Simulation summary

[r2SCAN] SrNiPd4Zn4 (P4/m): heat of formation = -0.4 eV per atom
[HSE06] Al₁₂Ba₈O₂₅ (No. 215): magnetic moment per atom = 0.0 μB per atom
[r2SCAN] AlHo₂Ni₂ (No. 71): K_0 = 101 GPa
[DD-r2SCANH with spin-orbit coupling] AgCu₂Se₄Ta (No. 111): offset of the lowest direct gap above the band gap computed with DD-r²SCANH = 0.62 eV
[the study of adsorption in the RPA (on RPBE's orbitals and structures)] AuPdY (No. 107), (110) surface, sites: 2: RPA energy of atop CO relative to its most stable non-atop site = 0.04 eV
[PBEsol] Al₄GaGeTi₂ (No. 12), (100) surface: specific surface energy = 1.7 J/m²
[r2SCAN] AuCNb₂ (No. 63), (010) surface (remark: on (010), O next to Nb, H to Au and Nb): r²SCAN barrier height ΔE‡ for dissociating adsorbed H₂O = 0.51 eV, r2SCAN E_act for surface dissociation of H₂O (gas-phase initial state) = 0.05 eV, r2SCAN dissociative adsorption energy of H₂O (adjacent fragments) = -1.29 eV, r2SCAN transition-state energy for H₂O dissociation = 0.05 eV
[r2SCAN] vanadium monoxide (No. 225): heat of formation = -2.2 eV per atom; vs expt.: formation enthalpy = -431.8 kJ/mol (face-centred cubic, 298 K)
[r2SCAN] CsCuNpS3 (Cmcm): atomic volume = 27 Å³/atom; vs expt.: volume = 25.55 Å³/atom (100 K, diffraction)
[r2SCAN] CN₄SiZr₄ (No. 186): volumetric mass density = 6.47 g/cm3, E_coh = 6.96 eV per atom, electronic density of states at the Fermi level N(E_F) = 0.058 per eV per atom
[HSE06] MoNSi₆₂ (No. 160): calculated band-gap energy = 0.8 eV
[r2SCAN] Ge₃RhSr (No. 129), (001) surface: r2SCAN molecular adsorption energy of H₂ = -0.10 eV
[r2SCAN+U] CaFe2Sb2(PO4)5(SO4) (P1): calculated band-gap energy = 0.2 eV
[r2SCAN] aluminum titanate (No. 62): magnetic moment per atom = 0.0 μB per atom
[r2SCAN] O₁₆SnZr₇ (No. 1): K_0 = 195 GPa
[r2SCAN+rVV10] BaHgSe₂ (No. 36), (130) surface: specific surface energy = 0.4 J/m²
[HSE06] Mg₃N₄W (No. 121): calculated band-gap energy = 4.2 eV
[r2SCAN] Al₂CaLi₂MgN₄ (No. 4): magnetic moment per atom = 0.0 μB per atom
[r2SCAN] HfZr3C3 (Pm-3m): atomic volume = 15 Å³/atom
[r2SCAN] AlMo₂Ti₂ (No. 166): atomic volume = 16 Å³/atom
[HSE06] Ba₃O₉W₂ (No. 167): calculated band-gap energy = 5.0 eV
[r2SCAN] Mo₂N₃₅W₃₂ (No. 65): volumetric mass density = 13.75 g/cm3, energy relative to competing phases = 31 meV per atom, E_coh = 6.75 eV per atom
[band alignment in G0W0 (on r2SCAN's bands)] FGaHP (No. 164), (0001) surface (remark: about 4.8 eV more on a face of like energy): E_vac − E_VBM at the G0W0 level = 5.73 eV, G0W0 electron affinity of the most stable surface = 2.13 eV
[r2SCAN] ScW2B4 (Immm): magnetic moment per atom = 0.0 μB per atom